r2SCAN meta-GGA predicts that AsTeS2 in P1 has a density of 3.33 g/cm³ and an energy above competing phases of 49 meV/atom.
r2SCAN meta-GGA gives Pt31WS32 in Imm2 a formation energy of -0.50 eV per atom.
r2SCAN+rVV10 gives Sc3SnN2 in P63/mmc a bulk modulus of 142 GPa.
r2SCAN meta-GGA gives the neutral Cu vacancy in CuPtAsSe2 in Cmc21 a change of the net moment by a vacancy of 0.00 μB.
r2SCAN meta-GGA predicts that Mg4In in I4/m has a shear modulus of 21 GPa and a Young's modulus of 55 GPa.
r2SCAN+rVV10 predicts that the (001) surface of Hf3Te2 in I4/mmm has a work function of 4.08 eV.
r2SCAN meta-GGA gives ThSbTe in P4/nmm a formation energy of -1.22 eV per atom.
the study of a defect (r2SCAN, against HSE06's band edges) predicts that interstitial Al in Hg2Ge2AsP3 in C2 has a defect's formation energy in mid-gap, under the growth that favours it of 2.74 eV and an interstitial's formation energy in mid-gap, from its element of 1.26 eV.
r2SCAN+U gives CaV2O6 in C2/m a shear modulus of 29 GPa and a Young's modulus of 69 GPa.
r2SCAN meta-GGA gives Sc4In2O9 in P-3c1 a volume of 12.0 Å³ per atom.
r2SCAN meta-GGA predicts that the ordered Hf0.5Zr0.5Os (100) surface in Fm-3m has a surface energy of 2.82 J/m².
r2SCAN meta-GGA gives the A15 Ti3Pt (100) surface an adsorption energy of F by r2SCAN of -2.503 eV.
r2SCAN meta-GGA predicts that the (011) surface of CoNi3Si4 in Pm (remark: on the first side of (011), N next to Si, H to Co) has a barrier to splitting adsorbed NH3 in r2SCAN of 0.78 eV and a transition-state energy for splitting NH3 in r2SCAN of -0.244 eV.
r2SCAN+rVV10 predicts that the Hf4O (11-1) surface in P2/m has a work function of 3.91 eV.
r2SCAN meta-GGA predicts that Lu3BC3 in Cmcm has a shear modulus of 60 GPa and a Young's modulus of 157 GPa.
r2SCAN meta-GGA gives Nb3Al2C in P4132 a shear modulus of 124 GPa and a Young's modulus of 308 GPa.
r2SCAN+rVV10 predicts that ZB InAs has a calculated least direct gap of 0.13 eV. In the lab, it shows a band gap of 0.36 eV.
HSE06, as a correction to r2SCAN+rVV10 predicts that the K2CoCr4O14·2H2O (001) surface in P-1 has an ionisation energy by HSE06 of 7.28 eV and an electron affinity by HSE06 at the most stable face of 4.65 eV.
r2SCAN meta-GGA gives the W5N6 (21-30) surface in P63/mcm a surface energy of 2.86 J/m².
the study of a defect in DD-RSH-CAM (with r2SCAN's lattice and size correction) gives S vacancy in CaLa2S4 in I-42d a defect's deepest level by DD-RSH-CAM, from the nearer band edge of 1.04 eV and an anion vacancy's donor level below the conduction-band bottom, by DD-RSH-CAM of 0.53 eV.
r2SCAN meta-GGA predicts that rock-salt ScN in Fm-3m has a density of 4.30 g/cm³ and a cohesive energy of 6.58 eV/atom. Experimentally, it has a density of 4.21 g/cm³ (cubic, theoretical density) and a cohesive energy of 6.7 eV per atom (rock-salt).
r2SCANh gives Ag8Zn16Po(BO4)7(BO3) in Cm (spin polarization neglected) a calculated band gap of 0.97 eV.
r2SCAN meta-GGA gives mertieite-II (Pd8Sb3) a formation energy of -0.45 eV per atom.
r2SCAN meta-GGA predicts that the Tb5Ge3C (0001) surface in P63/mcm has a surface energy of 0.95 J/m².
HSE06 with spin-orbit coupling where it matters, averaged at 300 K, over all directions predicts that Y2Se3 in Fddd has a mean hole mass in HSE06 of 0.71 mₑ.
DFT (PBEsol) gives Mn2FeSi in F-43m a mean energy of a set of vacancies of 1.60 eV.
r2SCAN meta-GGA predicts that BaPdSn3 in I4mm has a volume of 27.4 Å³ per atom.
r2SCAN+rVV10 predicts that the ordered CdTe0.25Se0.5S0.25 (001) surface in I-42m has a surface energy of 0.56 J/m².
HSE06 hybrid DFT gives LiNbO3 in Pnma a calculated least direct gap of 3.85 eV and a calculated band gap with spin-orbit coupling of 3.85 eV. Experiment gives LiNbO3 (R3c) a smallest direct gap of 3.8 eV (single crystal, optical absorption). Experiment gives LiNbO3 (trigonal, R3c) a band gap of 4.2 eV (single crystal).
r2SCAN+rVV10 predicts that the (100) surface of rock-salt LaAs in Fm-3m has a work function of 3.85 eV.
r2SCAN+rVV10 gives BaPd3Sb in Imma a formation energy of -0.68 eV per atom.
r2SCAN+rVV10 gives Ag2CdSiTeSe3 in P1 a magnetic moment of 0.00 μB per atom.